| Formula | Symmetry | Case | Theory | Remark | Result | experiment |
|---|---|---|---|---|---|---|
| rhombohedral Hg2SeTe | R-3m, no. 166 | on the lattice of Cd2SeTe | GGA-PBE | - | N(E) within ~0.2 eV of E_F 0.602 states/eV per atom; mean Fermi velocity ⟨v_F⟩ 5.996 10⁵ m/s | - |
| Hf2ZrSiO8 | P2 | - | r²SCAN | doubtful: it includes the strain energy of another functional's geometry | E_f -3.50 eV/atom | - |
| rhombohedral HgGeO3 | R32, no. 155 | -1% biaxial strain in the (0001) plane | GGA-PBEsol | - | average volume per atom 11.6 A^3/atom | - |
| hexagonal Ti3AlC2 (titanium aluminum carbide) | P63/mmc, no. 194 | -1% biaxial strain in the (0001) plane | DFT-LDA | - | calculated band gap E_g 0.00 eV | unstrained Ti3AlC2 (MAX phase, P63/mmc): band gap = 0 eV (a metal, no gap) |
| orthorhombic ZrNbSi2 (zirconium niobium silicide) | Pmc21, no. 26 | - | PET-OMAD-S (machine-learned potential) | - | average volume per atom 16.1 A^3/atom | - |
| diamond (C) | - | -1% biaxial strain in the (001) plane | CHGNet 0.3.0 (machine-learned potential) | without LO-TO splitting | highest phonon wavenumber at q = 0 (without LO–TO splitting) 1034 cm^-1 | unstrained C (diamond, Fd-3m): highest zone-centre phonon = 1332 cm⁻¹ (single crystal, Raman) |
| B2NP | R3m | - | HSE | - | calculated band gap E_g 1.00 eV | - |
| Ru4Ge3C | R3 | +1% uniaxial strain along [0001] | GGA-PBE | without LO-TO splitting | highest phonon wavenumber at q = 0 (without LO–TO splitting) 580 cm^-1 | - |
| O2-type LiCoO2 | - | -2.25% biaxial strain in the (0001) plane, other dimensions held | GGA-PBEsol | without LO-TO splitting | highest phonon wavenumber at q = 0 (without LO–TO splitting) 666 cm^-1 | unstrained LiCoO2 (rhombohedral layered, R-3m): highest zone-centre phonon = 595 cm⁻¹ (Raman spectroscopy) |
| HfSe2 | - | sheet | HSE | - | calculated lowest direct bandgap 2.295 eV | - |
| tetragonal ZrSiTe | P4/nmm, no. 129 | +1% biaxial strain in the (100) plane | r2SCAN+rVV10 | without LO-TO splitting | highest phonon wavenumber at q = 0 (without LO–TO splitting) 339 cm^-1 | - |
| rhombohedral Ba3W2O9 (barium tungsten oxide) | R-3c, no. 167 | - | GGA-PBE | doubtful: it includes the strain energy of another functional's geometry | E_f -2.60 eV/atom | - |
| monoclinic Ti6CN5 | P2/m, no. 10 | +3% uniaxial strain along [010] | r²SCAN | - | maximum first-shell bond length around nitrogen 2.177 Å; strain averaged over the two transverse directions -0.649 % | - |
| wurtzite CuCl | P63mc, no. 186 | +3% biaxial strain in the (0001) plane, other dimensions held | GGA-PBEsol | - | nearest-neighbor distance averaged over all atoms 2.328 Å; shortest Cl–neighbor distance in the first coordination shell 2.328 Å; maximum first-shell bond length around chlorine 2.341 Å | - |
| tetragonal intermetallic PbBi | P4/mmm, no. 123 | - | WC | - | N(E) within ~0.2 eV of E_F 0.534 states/eV per atom; mean Fermi velocity ⟨v_F⟩ 10.98 10⁵ m/s | - |
| tetragonal intermetallic CoAl3 | P4/mmm, no. 123 | +1.2% uniaxial strain along [100] | GGA-PBE | - | average volume per atom 14.3 A^3/atom | - |
| FeSi-type RuSi | - | +2% biaxial strain in the (001) plane | GW (G0W0 from PBE) | doubtful: the step to a band edge, which was taken from another method's bands, may not hold here | calculated band gap E_g 0.23 eV | unstrained RuSi (P213): band gap = 0.31 eV (activated resistivity) |
| monoclinic YLuSi2O7 | C2, no. 5 | - | GGA-PBE | - | lattice parameter a 6.844 Å; unit cell dimension b 8.955 Å; lattice constant c 4.767 Å; volumetric mass density 5.023 g/cm^3; nearest-neighbor distance averaged over all atoms 1.750 Å; lattice parameter β (conventional cell) 102.1 degrees | - |
| tetragonal In2SbAs | P-4m2, no. 115 | - | r2SCAN+D3(BJ)-ATM | doubtful: it includes the strain energy of another functional's geometry | E_f -0.26 eV/atom | - |
| wurtzite LiF | P63mc | - | vdW-DF-cx | - | lowest zone-center optical phonon frequency (negative if imaginary) 158.3 cm^-1 | - |
| hexagonal close-packed Pd | - | - | MEAM (force field) | - | lowest zone-center optical phonon frequency (negative if imaginary) 86.22 cm^-1 | - |
| trigonal HgCdSe2 (mercury cadmium selenide) | P3m1, no. 156 | at 3 GPa | PBEsol+D3(BJ) | - | lowest zone-center optical phonon frequency (negative if imaginary) 10.53 cm^-1 | - |
| trigonal InGaAlP3 (indium gallium aluminum phosphide) | P3m1, no. 156 | +3% biaxial strain in the (0001) plane | GGA-PBEsol | - | ε_⊥ (normal to the (0001) plane) -1.557 % | - |
| hexagonal AlGa3B4N4P4 | P-6m2, no. 187 | +1% biaxial strain in the (0001) plane | optB88-vdW | - | hole effective mass (harmonic mean over directions) 0.262 m_e | - |
| tetragonal In2GaAlAs4 (indium gallium aluminum arsenide) | I-4, no. 82 | - | PET-OMAD-S (machine-learned potential) | - | average volume per atom 25.4 A^3/atom | - |
| ZrWN | P4/nmm | - | PET-OMAD-S (machine-learned potential) | without LO-TO splitting | highest phonon wavenumber at q = 0 (without LO–TO splitting) 460 cm^-1 | - |
| SnS2 | I-42d | - | PBE+D3(BJ) | - | energy relative to the P63mc phase 113.2 meV atom⁻¹ | - |
| CdZnTe2 | P-4m2 | - | GW (G0W0 from PBE) | - | calculated lowest direct bandgap 1.659 eV | - |
| rhombohedral In2GaAlO6 (indium gallium aluminum oxide) | R3, no. 146 | - | PBE+D3(BJ) | - | average volume per atom 11.1 A^3/atom | - |
| wurtzite BeTe | P63mc | - | GGA-PBE | - | average volume per atom 22.7 A^3/atom | - |
| orthorhombic CuGaSeTe | I212121, no. 24 | +3% biaxial strain in the (001) plane | DFT-LDA | - | average volume per atom 23.8 A^3/atom | - |
| 2H-WTe2 | P63/mmc, no. 194 | - | LDA+SOC | without LO-TO splitting | highest phonon wavenumber at q = 0 (without LO–TO splitting) 247 cm^-1 | - |